Calculated properties

## Cu2MnGeS4 (I-42m)
WC results
largest spin moment on one atom: 4.353 μB
measured: Cu2MnGeS4 (Pmn21): ordered moment 4.3 μB (for Mn, neutron diffraction)

## Ta3Nb4Fe (P4/mmm), alternating spin-up and spin-down (110) planes
DFT (r2SCAN) results
net magnetic moment: 0.00 μB/atom

## Cs2AgAuSe2 (P-6m2)
hybrid DFT (HSE06) results
calculated band gap: 0.00 eV

## ordered SnS0.2Se1.6Te0.2 (P3m1)
r²SCAN+D3(BJ) results
density of states within about 0.4 eV of the Fermi level: 0.117 states/eV per atom